{"compound": "Au₂CuGe₄", "space_group": "R3̄m", "method": "DFT (PBEsol)", "lowest zone-centre optic mode frequency (negative when imaginary) [cm⁻¹]": 27.76}
{"compound": "TiS2O6", "space_group": "P-3m1", "method": "optB88-vdW", "calculated band gap [eV]": 2.12}
{"compound": "Mn₂FePtPd₂", "space_group": "P4mm", "system": "+3% axial strain in the [110] direction", "method": "MACE-MPA-0 (machine-learned potential)", "remark": "not the ground state", "mean atomic volume [Å³ per atom]": 15.0}
{"compound": "Hf₃VNi₄", "space_group": "P4/mmm", "method": "MACE-MPA-0 (machine-learned potential)", "ΔEf [eV/atom]": -0.31}
{"compound": "WSe₂", "space_group": "P6̄m2", "system": "+5.4% shear deformation between [112̄0] and [11̄00]", "method": "DFT-LDA", "remark": "doubtful", "electron effective mass [m_e]": 0.54}
{"compound": "BiSbSe₂Te", "space_group": "P3m1", "system": "same cell size and shape as InSbSe₂Te", "method": "HSE06+D3(BJ)", "calculated Eg^dir [eV]": 0.587, "experiment": "unstrained BiSbSe2Te (alloy, R-3m): band gap = 0.26 eV (5 K, onset of infrared transmittance)"}
{"compound": "Ag₂InSeS₂", "space_group": "Cc", "system": "(001) biaxial strain, ε = +1%", "method": "r2SCAN meta-GGA", "E_strained − E_unstrained [meV atom⁻¹]": 1.075, "direction-averaged in-plane stress σip (positive for tension) [GPa]": 0.784}
{"compound": "Ge₇Se₆Te", "space_group": "C2/m", "system": "P = 6 GPa", "method": "r2SCAN meta-GGA", "mean atomic volume [Å³ per atom]": 21.0}
{"compound": "Ba2MgSb2", "space_group": "P-3m1", "method": "DFT (PBEsol)", "calculated density [g/cm3]": 4.783, "mean NN distance [Å]": 3.310, "lattice constant a [Å]": 5.526, "unit-cell edge length c [Å]": 7.122, "average distance from the Mg site to its 12 nearest neighbors [Å]": 3.636}
{"compound": "Li5PSe", "space_group": "P4/mmm", "method": "MACE-MPA-0 (machine-learned potential)", "lowest zone-centre optic mode frequency (negative when imaginary) [cm⁻¹]": 92.86}
{"compound": "Sr2HgGe", "space_group": "Pm-3m", "method": "DFT (PBEsol)", "remark": "doubtful", "energy relative to the ordered Fm3̄m structure [meV atom⁻¹]": 44.76}
{"compound": "Nb₂Pt", "space_group": "P4/nmm", "method": "DFT (PBEsol)", "mean atomic volume [Å³ per atom]": 16.8}
{"compound": "CuTlTe₂", "space_group": "P4̄m2", "method": "MACE-MPA-0 (machine-learned potential)", "elastic stiffness constant C44 [GPa]": 11.33, "ν (Hill average)": 0.371, "longitudinal sound speed in the polycrystalline material [km s⁻¹]": 2.763, "transverse sound velocity vt of the polycrystalline aggregate [km s⁻¹]": 1.252, "Debye temperature ΘD from the average sound velocity [K]": 131.7}
{"compound": "Cu₂Ga₂SeTe₃", "space_group": "Cm", "method": "r2SCAN meta-GGA", "ΔEf [eV/atom]": -0.37}
{"compound": "SnGe₂SiSe₈", "space_group": "P4̄", "method": "mTASK", "calculated Eg^dir [eV]": 2.909}
{"compound": "ordered ScSe₀.₂₅S₀.₇₅", "space_group": "Cmmm", "method": "optPBE-vdW", "DOS within ~0.2 eV of EF [states/eV per atom]": 0.517}
{"compound": "LiNi₂IO₆", "space_group": "R3", "method": "BEEF-vdW", "calculated band gap [eV]": 1.23}
{"compound": "CaNiO₂", "space_group": "P4/mmm", "system": "P = 4 GPa", "method": "r2SCAN meta-GGA", "remark": "doubtful", "total magnetic moment per atom [μ_B/atom]": 0.11}
{"compound": "MnPt₇", "space_group": "I4/mmm", "method": "DFT (PBEsol)", "DOS within ~0.2 eV of EF [states/eV per atom]": 1.087, "spin polarisation near the Fermi level [%]": 23.13, "maximum local spin moment [μB]": 3.649}
{"compound": "ordered GeSe₀.₇₅Te₀.₂₅", "space_group": "Pm", "method": "r2SCAN meta-GGA", "calculated band gap [eV]": 0.60}
{"compound": "CsNaCd2Sb2", "space_group": "P-3m1", "system": "-1.5% uniaxial strain along [1-100]", "method": "OFR2", "DOS within ~0.2 eV of EF [states/eV per atom]": 0.050}
{"compound": "GaSbO4", "space_group": "Pnc2", "method": "AM05", "ΔEf [eV/atom]": -1.49}
{"compound": "TaTiCo₂", "space_group": "P4/mmm", "method": "DFT-LDA", "DOS within ~0.2 eV of EF [states/eV per atom]": 1.377, "Fermi-surface average of vF [10⁵ m/s]": 3.100}
{"compound": "K₂CaTiSe₄", "space_group": "P2/m", "method": "optPBE-vdW", "ΔEf [eV/atom]": -1.44}
{"compound": "TaCoAg₂Al₄", "space_group": "P4/mmm", "method": "MACE-MPA-0 (machine-learned potential)", "bulk modulus B0 [GPa]": 132}
{"compound": "CB₄Cl₆O", "space_group": "R3m", "method": "HSE06+D3", "calculated Eg^dir [eV]": 5.480, "harmonic average of the effective mass of holes over crystal directions [m_e]": 4.351}
{"compound": "SrPtNi4", "space_group": "P-6m2", "method": "SevenNet-l3i5 (machine-learned potential)", "mean atomic volume [Å³ per atom]": 15.8}
{"compound": "CaIn₂Sb", "space_group": "P4/mmm", "system": "P = 1.5 GPa", "method": "r2SCAN meta-GGA", "remark": "doubtful: the k-mesh, or the interpolation on it, may be too coarse", "lattice constant a [Å]": 4.509, "unit-cell edge length c [Å]": 5.135, "mean NN distance [Å]": 3.188, "shortest center-to-vertex distance in the In coordination polyhedron [Å]": 3.188, "longest In–neighbour distance in the first coordination sphere [Å]": 3.417}
{"compound": "ordered In₀.₅Ga₀.₅As", "space_group": "P3m1", "method": "MACE-MPA-0 (machine-learned potential)", "lowest zone-centre optic mode frequency (negative when imaginary) [cm⁻¹]": 51.20}
{"compound": "RbInBiH", "space_group": "R3m", "method": "DFT (PBEsol)", "GH [GPa]": 10.92, "polycrystalline Young's modulus (Hill) [GPa]": 27.78, "elastic stiffness constant C11 [GPa]": 43.87, "elastic stiffness constant C12 [GPa]": 20.66, "elastic stiffness constant C13 [GPa]": 8.20, "elastic stiffness constant C33 [GPa]": 28.99}
{"compound": "Mg₂C", "space_group": "Fm3̄m", "system": "+1% axial strain in the [111] direction", "method": "vdW-DF-cx", "mean atomic volume [Å³ per atom]": 14.0}
{"compound": "AgC₂N₃", "space_group": "Cmcm", "method": "TPSSh", "calculated band gap [eV]": 3.81}